Calculations on monoclinic Zr₂CO in C2/c with r2SCAN meta-GGA yield a ρλ product along the least favorable axis of 27.0 ×10⁻¹⁶ Ω m². With r2SCAN meta-GGA, we obtain for Sr2Si in P63/mmc a ΔHf of -0.38 eV/atom. Measurements on Sr2Si (Pnma) find a formation enthalpy of -119.1 kJ/mol (powder, 298 K, Knudsen effusion mass spectrometry and weight loss). With r2SCAN meta-GGA, we obtain for orthorhombic Ga₅Au₃Ca₂ in Cmc2₁ a Ca 3d projected DOS at the Fermi level (states/eV per Ca atom) of 0.32, an Au 5d projected DOS at the Fermi level (states/eV per Au atom) of 0.080, a Ga 4s projected DOS at the Fermi level (states/eV per Ga atom) of 0.059 and a Ga 4p projected DOS at the Fermi level (states/eV per Ga atom) of 0.39. Calculations on monoclinic C₁₅H₆F₄Hg₂N₂O in P2₁ with r2SCAN+rVV10 yield a calculated direct gap Eg,dir with spin-orbit coupling included of 3.21 eV. With r2SCAN meta-GGA, we obtain for monoclinic BeNa₂PH in P2₁/m a calculated Eg^dir of 2.35 eV. With r2SCAN meta-GGA, we obtain for Sc2Ti2Sb2N in I4/mmm a Sc 3d projected DOS at the Fermi level (states/eV per Sc atom) of 0.71, a Ti 3d projected DOS at the Fermi level (states/eV per Ti atom) of 0.70, a Sb 5s projected DOS at the Fermi level (states/eV per Sb atom) of 0.008, a Sb 5p projected DOS at the Fermi level (states/eV per Sb atom) of 0.13 and a N 2p projected DOS at the Fermi level (states/eV per N atom) of 0.074. Calculations on hexagonal ordered Sr₀.₅Ca₀.₅As in P-62m with r2SCAN+rVV10 yield a B/G ratio of 1.62, a compressional wave velocity of 4.65 km s⁻¹, a transverse acoustic velocity of 2.70 km s⁻¹, an average speed of sound of 3.00 km s⁻¹, a Debye temperature TD of 293 K and a minimum lattice contribution to the thermal conductivity of 0.60 W/m·K. Calculations on monoclinic InPt₂PdBa₈ in P2/m with r2SCAN meta-GGA yield a σ_abs/V for a small spherical nanoparticle in water at λ = 400–700 nm of 39 μm²/μm³ and a σ_abs/V for a small spherical nanoparticle in water at λ = 700–1350 nm of 7.6 μm²/μm³.